DFT results

brown phase CuNd2BaO5 was studied in DFT-r2SCAN (remark: 4f moments left out), where its net spin moment equals 0.11 μB per atom.
Within BEEF-vdW, EuK2GeSe5 [P2_1/c] is found to have a net spin moment of 0.78 μB per atom.
Within LAK, B19 PtTi (remark: in its own antiferromagnetic order) is found to have a net spin moment of 0.00 μB per atom.
Within BLYP, Fe3Al2Si4 [Cmcm] is found to have a net spin moment of 0.00 μB per atom.
Within DFT-HSE06, europium diselenide [I4/mcm] is found to have a net spin moment of 2.33 μB per atom. In experiments on it, the saturation moment per atom is 2.333 μB (tetragonal, single crystal, in a saturating field, 2 K, isothermal magnetisation).
nickel sulfate [Cmcm] was studied in DFT-r2SCAN (remark: in its own antiferromagnetic order), where its net spin moment equals 0.00 μB per atom.
Within HSEsol, MnAl2O4 spinel [Fd-3m] (remark: in its own antiferromagnetic order) is found to have a net spin moment of 0.00 μB per atom.
Within DFT-HSE06, Nb5Ge3 [I4/mcm] is found to have a net spin moment of 0.00 μB per atom.
Within revPBE, Magnéli phase V5O9 is found to have a net spin moment of 0.50 μB per atom.
cobalt(II) bromide [P-3m1] was studied in DFT-r2SCAN, where its net spin moment equals 1.00 μB per atom.
Within revPBE, Th3Si2 [P4/mbm] is found to have a net spin moment of 0.00 μB per atom.
Within LAK, half-Heusler BiPdGd (remark: in its own antiferromagnetic order) is found to have a net spin moment of 0.00 μB per atom.
hcp holmium [P6_3/mmc] was studied in rev-vdW-DF2 (remark: 4f moments left out), where its net spin moment equals 0.00 μB per atom. Experimentally, it has a saturation moment per atom of 10.34 μB (hcp, 0 K).
Within vdW-DF3-opt2, manganese bismuth telluride [R-3m] (remark: in its own antiferromagnetic order) is found to have a net spin moment of 0.00 μB per atom.
Within DFT-r2SCAN, dolerophanite (copper oxysulfate) (remark: in its own antiferromagnetic order) is found to have a net spin moment of 0.00 μB per atom. Experimentally, CuS0.5O2.5 (alloy, C2/m) has a saturation moment per atom of 0.0575 μB (along b, 1.5 K, neutron diffraction).
Within rev-vdW-DF2, Ni5Pr [P6/mmm] (remark: 4f moments left out) is found to have a net spin moment of 0.23 μB per atom.
Within rVV10, Ca3Fe2Si3O12 [Ia-3d] (remark: in its own antiferromagnetic order) is found to have a net spin moment of 0.00 μB per atom.
1T-nickel ditelluride [P-3m1] was studied in OFR2, where its net spin moment equals 0.00 μB per atom.
Within DFT-r2SCAN, CeSi [Pnma] is found to have a net spin moment of 0.73 μB per atom. Measurements on it find a saturation moment per atom of 0.875 μB (orthorhombic FeB-type, single crystal).
calcite-type iron borate was studied in r²SCAN0 (remark: in its own antiferromagnetic order), where its net spin moment equals 0.00 μB per atom.
cubic perovskite potassium manganese fluoride was studied in revTPSS (remark: in its own antiferromagnetic order), where its net spin moment equals 0.00 μB per atom.
Within DFT-r2SCAN, C14 Mn2Sc (remark: in its own antiferromagnetic order) is found to have a net spin moment of 0.00 μB per atom.
Within r²SCAN+U, columbite cobalt niobate is found to have a net spin moment of 0.33 μB per atom.
Within vdW-DF3-opt2, spessartine (Al2Mn3Si3O12) (remark: in its own antiferromagnetic order) is found to have a net spin moment of 0.00 μB per atom.
Within DFT-HSE06, Heusler Ni2VSn [Fm-3m] (remark: in its own antiferromagnetic order) is found to have a net spin moment of 0.00 μB per atom.
helvine (Mn4Be3Si3O12S) was studied in rev-vdW-DF2 (remark: in its own antiferromagnetic order), where its net spin moment equals 0.00 μB per atom.
CeWO4Cl [Pc] was studied in r²SCAN+U, where its net spin moment equals 0.07 μB per atom.
Within DFT-r2SCAN, tetragonal Mn2B [I4/mcm] is found to have a net spin moment of 0.03 μB per atom.
Heusler GaHfNi2 was studied in r²SCAN-L, where its net spin moment equals 0.00 μB per atom.
Sr-122 [I4/mmm] was studied in LAK (remark: in its own antiferromagnetic order), where its net spin moment equals 0.00 μB per atom.
titanium dibromide [P-3m1] was studied in HSEsol (remark: in its own antiferromagnetic order), where its net spin moment equals 0.00 μB per atom.
Within OFR2, skutterudite Fe4CeP12 is found to have a net spin moment of 0.00 μB per atom.